Mn2ZrGe2 in I4/mmm, tetragonal
functional: DFT-PBEsol
stiffness matrix element C13: 111.9 GPa
stiffness matrix element C33: 258.0 GPa
stiffness matrix element C44: 91.83 GPa
maximum spin magnetic moment on a single atom: 2.084 μ_B
VRH Poisson's ratio: 0.308

ScCo2Sn in P4/mmm
functional: hybrid DFT (HSE06)
stiffness matrix element C13: 20.79 GPa
stiffness matrix element C33: 82.74 GPa
stiffness matrix element C44: 73.10 GPa
maximum spin magnetic moment on a single atom: 1.248 μ_B
VRH Poisson's ratio: 0.112
polycrystalline P-wave velocity: 4.540 km/s
experiment: ScCo2Sn (Fm-3m): ordered moment = 0.55 μB (for Co, magnetization at 5 K)

FeMnCo2Ni8 in P-31m
functional: DFT (r2SCAN)
stiffness matrix element C13: 113.8 GPa
stiffness matrix element C33: 385.0 GPa
stiffness matrix element C44: 68.73 GPa
maximum spin magnetic moment on a single atom: 3.452 μ_B
VRH Poisson's ratio: 0.329
polycrystalline P-wave velocity: 5.864 km/s

KHBr2 in P6_3/mmc, hexagonal
functional: DFT-PBEsol
stiffness matrix element C13: 9.14 GPa
stiffness matrix element C33: 20.65 GPa
stiffness matrix element C44: 1.08 GPa
VRH Poisson's ratio: 0.416
polycrystalline P-wave velocity: 2.323 km/s
polycrystalline shear wave velocity: 0.879 km/s

Co2Ni2InSb in P-6m2, hexagonal
functional: DFT-PBEsol
remark: not the ground state
stiffness matrix element C13: 87.63 GPa
stiffness matrix element C33: 318.5 GPa
stiffness matrix element C44: 35.41 GPa
maximum spin magnetic moment on a single atom: 1.096 μ_B
VRH Poisson's ratio: 0.365
polycrystalline P-wave velocity: 4.806 km/s

SrNiCuSi in R3m
functional: DFT-PBEsol
stiffness matrix element C13: 26.68 GPa
stiffness matrix element C33: 117.4 GPa
stiffness matrix element C44: 16.46 GPa
VRH Poisson's ratio: 0.296
polycrystalline P-wave velocity: 4.883 km/s
polycrystalline shear wave velocity: 2.630 km/s

Ca4BiTe2I in I4/mmm, tetragonal
functional: DFT-PBEsol
stiffness matrix element C13: 12.26 GPa
stiffness matrix element C33: 69.70 GPa
stiffness matrix element C44: 15.47 GPa
VRH Poisson's ratio: 0.243
polycrystalline P-wave velocity: 3.633 km/s
polycrystalline shear wave velocity: 2.118 km/s

Mg2Fe3P in R-3m, rhombohedral
functional: DFT-PBEsol
remark: not the ground state
stiffness matrix element C13: 73.47 GPa
stiffness matrix element C33: 290.4 GPa
stiffness matrix element C44: 79.84 GPa
maximum spin magnetic moment on a single atom: 1.632 μ_B
VRH Poisson's ratio: 0.240

RbAgI2 in I-4m2
functional: DFT-PBEsol
stiffness matrix element C13: 15.49 GPa
stiffness matrix element C33: 31.71 GPa
stiffness matrix element C44: 5.62 GPa
VRH Poisson's ratio: 0.348
polycrystalline P-wave velocity: 2.346 km/s
polycrystalline shear wave velocity: 1.133 km/s

CrPdAu2 in P4/mmm, tetragonal
functional: DFT-PBEsol
stiffness matrix element C13: 153.2 GPa
stiffness matrix element C33: 211.3 GPa
stiffness matrix element C44: 84.52 GPa
maximum spin magnetic moment on a single atom: 3.588 μ_B
VRH Poisson's ratio: 0.360
polycrystalline P-wave velocity: 4.062 km/s

BaLaS2F in P4/nmm, tetragonal
functional: DFT-PBEsol
stiffness matrix element C13: 37.15 GPa
stiffness matrix element C33: 74.19 GPa
stiffness matrix element C44: 0.80 GPa
VRH Poisson's ratio: 0.413

Fe4Co3Pd in I4/mmm, tetragonal
functional: DFT-PBEsol
stiffness matrix element C13: 199.5 GPa
stiffness matrix element C33: 260.6 GPa
stiffness matrix element C44: 123.5 GPa
maximum spin magnetic moment on a single atom: 2.764 μ_B
VRH Poisson's ratio: 0.339
polycrystalline P-wave velocity: 5.853 km/s

CrAl4 in I4/m, tetragonal
functional: DFT-PBEsol
stiffness matrix element C13: 101.9 GPa
stiffness matrix element C33: 143.8 GPa
stiffness matrix element C44: 65.98 GPa
maximum spin magnetic moment on a single atom: 0.462 μ_B
VRH Poisson's ratio: 0.388
polycrystalline P-wave velocity: 6.501 km/s

KIrS2 in R3m, rhombohedral
functional: DFT-PBEsol
stiffness matrix element C13: 40.80 GPa
stiffness matrix element C33: 97.60 GPa
stiffness matrix element C44: 29.38 GPa
VRH Poisson's ratio: 0.277
polycrystalline P-wave velocity: 4.570 km/s
polycrystalline shear wave velocity: 2.537 km/s

CoNiCu in P4mm, tetragonal
functional: DFT-PBEsol
stiffness matrix element C13: 170.0 GPa
stiffness matrix element C33: 270.9 GPa
stiffness matrix element C44: 132.0 GPa
maximum spin magnetic moment on a single atom: 1.684 μ_B
VRH Poisson's ratio: 0.313
polycrystalline P-wave velocity: 5.921 km/s

LaCu2InO4 in P-3m1, trigonal
functional: DFT-PBEsol
stiffness matrix element C13: 92.89 GPa
stiffness matrix element C33: 244.5 GPa
stiffness matrix element C44: 10.59 GPa
VRH Poisson's ratio: 0.404
polycrystalline P-wave velocity: 4.967 km/s
polycrystalline shear wave velocity: 1.995 km/s